First-principles data

PET-MAD-S 1.6+D3(BJ) (machine-learned potential) predicts that In3GaSe2S2 in P3m1 (+3% biaxial strain in the (0001) plane, other dimensions held) has a strain energy of 14.76 meV/atom and an average in-plane stress (σxx + σyy)/2 (tensile > 0) of 2.762 GPa.
PET-OMat-S (machine-learned potential) gives NiInSi in I4mm, tetragonal a formation energy from the elements of 0.04 eV per atom.
GGA-PBEsol predicts that α-cristobalite SiO₂ has an E − E(P3221) of -1.53 meV/atom.
B3LYP predicts that CsCl-type CsAu in Pm-3m, cubic (uniaxially strained by +2% along [110], zero transverse strain) has a calculated minimum vertical band gap of 2.669 eV.
rev-vdW-DF2 gives GePbO₂ in P4mm, tetragonal an effective mass of electrons of 0.29 m0.
GGA-PBE predicts that marcasite-type RuSb₂ in Pnnm, orthorhombic (under biaxial strain of +0.75% in the (100) plane) (remark: doubtful: the gap is so narrow that the bands may be crossed or inverted) has a calculated minimum vertical band gap of 0.492 eV. As measured, unstrained RuSb2 (orthorhombic marcasite-type, Pnnm) has a smallest direct gap of 0.79 eV (single crystal, along c, infrared reflectivity).
r²SCAN gives ZrSnS₄ in Cmmm, orthorhombic a density of states within about 0.2 eV of the Fermi energy of 0.040 states/eV per atom.
rev-vdW-DF2 gives CoPt₂NiSi₂ in R3m, rhombohedral (5 GPa) a volume of 13.5 Å³/atom.
PBE+D3(BJ) gives Hf3SnS8 in P-3m1 (+2% biaxial strain in the (0001) plane) a unit-cell parameter a of 3.687 Å, a unit cell dimension c of 22.87 Å, a calculated density of 5.616 g/cm^3, an average nearest-neighbor distance ⟨dNN⟩ of 2.563 Å, a shortest center-to-vertex distance in the S coordination polyhedron of 2.555 Å and a longest center-to-vertex distance in the S coordination polyhedron of 2.587 Å.
PW91 gives Pb₂SnTiO₆ in Pmm2, orthorhombic (remark: doubtful: it includes the strain energy of another functional's geometry) a formation energy from the elements of -1.86 eV per atom.
GGA-PBEsol predicts that ZB InP (under biaxial strain of -1% in the (001) plane) has a calculated density of 4.832 g/cm^3, an average nearest-neighbor distance ⟨dNN⟩ of 2.534 Å, a shortest center-to-vertex distance in the P coordination polyhedron of 2.534 Å, a longest center-to-vertex distance in the P coordination polyhedron of 2.534 Å and a lattice strain perpendicular to the (001) planes of 1.111 %. In experiments on unstrained InP (F-43m), the density is 4.78 g/cm³ (single crystal, 298 K).
LDA predicts that A15 Mo₃Ge in Pm-3n, cubic (in the unit cell of Mo₃Pt) has an average nearest-neighbor distance ⟨dNN⟩ of 2.541 Å and an average distance from the Ge site to its 12 nearest neighbors of 2.760 Å.